Calculated properties

crystal & space group & case & expt. & functional & remark & result \\
\hline
scheelite-type strontium molybdate & - & - & - & rSCAN & - & calculated largest eigenvalue gap in the neighborhood of the Fermi level 4.120 eV; calculated ε(lowest unoccupied) − ε(highest occupied) 4.120 eV \\
Pd2Ni6N & Fm-3m & - & - & HSE06 hybrid DFT & doubtful: it includes the strain energy of another functional's geometry & formation energy 0.1 eV/atom \\
Sr$_{6}$RhGa$_{2}$ & P31m, trigonal & - & - & HSE12s & - & density of states N(E) averaged over approximately E$_{F}$ ± 0.4 eV 0.583 states/eV per atom \\
elpasolite Cs$_{2}$NaCeCl$_{6}$ & - & rubidium atom occupying a cesium lattice site (Rb$_\text{Cs}$), substituted fraction x = 1/8 & Cs2NaCeCl6 (Fm-3m): optical gap = 3.52 eV (nanostructure, UV-vis absorption) & HSE06 hybrid DFT & doubtful & calculated largest eigenvalue gap in the neighborhood of the Fermi level 4.811 eV \\
RuCo$_{3}$Ni$_{3}$ & I4mm, tetragonal & - & - & DFT (PBEsol) & - & magnetic moment 0.9 μB/atom \\
HfTiS$_{2}$Se$_{2}$ & P2/m, monoclinic & - & - & HSE06+D3(BJ) & - & mean atomic volume 21 A^3/atom \\
TaPtZn$_{2}$ & P4mm, tetragonal & - & - & HSE03+SOC & - & calculated band-gap energy 0.0 eV \\
Sr$_{2}$LaRh$_{4}$Sb$_{3}$ & C222, orthorhombic & cobalt atom occupying a rhodium lattice site (Co$_\text{Rh}$) (site 1 of 3), substituted fraction x = 1/12 & - & DFT (PBEsol) & - & energy of substitution 0.9 eV \\
(11$\bar{2}$0) Hf$_{2}$ZnC surface & R$\bar{3}$m, rhombohedral & 6.5 Å thick film & - & SG4 & doubtful: it includes the strain energy of another functional's geometry & surface energy σ 2.5 J/m² \\
In6N3PAs2 & P31m & (10-10) surface, 17.3 Å film & - & DFT-LDA & - & work function 4.7 eV \\
(110) RuWO$_{5}$ surface & Amm2, orthorhombic & 4.0 Å thick film & - & TM & doubtful: it includes the strain energy of another functional's geometry & surface energy σ 1.1 J/m² \\
open-framework Si (Si24) & Cmcm & Pb substituting for Si (site 3 of 3), 1 in 60 & undoped Si (orthorhombic o-Si24 (CAS zeolite type), Cmcm): band gap = 1.3 eV (quasidirect, approximate) & M08-SO & - & calculated largest eigenvalue gap in the neighborhood of the Fermi level 3.026 eV; calculated ε(lowest unoccupied) − ε(highest occupied) 3.026 eV \\
pilsenite (Bi$_{4}$Te$_{3}$) & - & silver atom occupying a bismuth lattice site (Ag$_\text{Bi}$) (6-fold site), substituted fraction x = 1/16 & - & r2SCAN0 & doubtful & calculated ε(lowest unoccupied) − ε(highest occupied) 0.000 eV \\
(010) Ba$_{2}$HgO$_{2}$Br$_{2}$ surface & C2/m, monoclinic & 8.5 Å thick film & - & HSE06 hybrid DFT & - & mean nearest-neighbour (NN) spacing 2.493 angstrom; extent of the slab's atomic coordinates along the surface normal 6.415 angstrom; shortest interatomic contact 1.965 angstrom \\
SrMnSb2 & P4/nmm & (100) surface, 6.5 Å film & - & SCAN+rVV10 & not the ground state; doubtful: it includes the strain energy of another functional's geometry & surface energy σ 1.0 J/m² \\
IrCoGe4 & P4/mmm & Pt substituting for Ir, 1 in 4 & - & HSE06 hybrid DFT & - & density of states N(E) averaged over approximately E$_{F}$ ± 0.4 eV 0.253 states/eV per atom \\